Computed values

formula & symmetry & system & theory & result & measured \\
\hline
thallium radium oxide (TlRaO3) & Pm-3m & - & PBEsol & full-QHA αV/3 at 300 K (PBEsol) 36.1 ppm/°C; PBEsol share of the thermal expansion from γ > 0 modes offset by γ < 0 modes at 300 K 0.00 % & - \\
thallium selenide (TlSe) & I4/mmm & - & r2SCAN & atomic volume 27.4 Å^3/atom & TlSe (I4/mcm): volume 28.02 Å³/atom (diffraction) \\
In3Sn3ReSi2O9 & R3m & - & r2SCANh & static dielectric constant 20.5 & - \\
copper iridium oxide (CuIrO2) & R-3m & temperature: 300 & HSE06 & lattice contribution to the thermal conductivity at 300 K, maximum over all directions (Boltzmann transport, HSE06) 118.92 W m-1 K-1; κL,avg (300 K, isotopically pure, BTE, HSE06) 109.98 W m-1 K-1; relative contribution of four-phonon processes to the scattering of heat-carrying modes at 300 K, from the Boltzmann transport equation with HSE06 11.4 %; mean free path above which phonons carry half of the heat at 300 K (Boltzmann transport, HSE06) 196.3 nm; a-axis lattice thermal conductivity at 300 K (BTE, HSE06) 118.92 W m-1 K-1; bb component of the lattice thermal conductivity tensor at 300 K (BTE with HSE06 force constants) 118.92 W m-1 K-1 & - \\
Al2SiO5 & Imm2 & - & DD-r2SCANH & calculated energy gap 9.37 eV & Al2SiO5 (Pnma): band gap 9.1 eV (single crystal, XPS valence edge plus core-level electron energy loss onset) \\
YNiC2 & Amm2 & - & phonons alone in r2SCAN, at 300 K & r2SCAN electron mean free path at 300 K, including any spin-orbit correction 4.6 nm; phonon-limited electrical resistivity at 300 K 62.51 μΩ-cm & - \\
perovskite LaLuO3 & - & - & r2SCAN & calculated energy gap 4.65 eV & optical gap 5.6 eV (perovskite) \\
TaAs & P-6m2 & - & r2SCAN & shear modulus 113 GPa; Young modulus 282 GPa & - \\
Ruddlesden-Popper Sr3Mn2O7 & - & - & PBEsol+U, on the structure from r2SCAN, of the electrons alone, at long wavelengths & index of refraction 2.718; optical anisotropy Δn 0.289 & - \\
HfO & P-62m & compare: mixture & LDA against the same mixture relaxed again & formation energy with respect to competing phases (LDA) -17 meV per atom & - \\
Bi4CuRh4SnIr3Te3Se8 & R3 & temperature: 300 & Boltzmann equation in r2SCAN+rVV10 & isotropic average of the lattice thermal conductivity tensor at 300 K (Boltzmann transport, r2SCAN meta-GGA) 2.43 W m-1 K-1; lattice contribution to the thermal conductivity along the least conducting axis at 300 K, calculated by solving the BTE with the r²SCAN functional 2.24 W m-1 K-1; ratio of κL in the most conductive direction to that in the least conductive at 300 K (Boltzmann transport, r²SCAN) 1.26; mean fractional phonon linewidth at T = 300 K from r²SCAN Boltzmann transport calculations 1.65 %; fraction of the phonon thermal conductivity carried by interband tunneling at 300 K (r2SCAN BTE) 7.90 % & - \\
K2Mn3Fe2O10 & C2/m & - & r2SCAN+U & atomic volume 13.8 Å^3/atom & - \\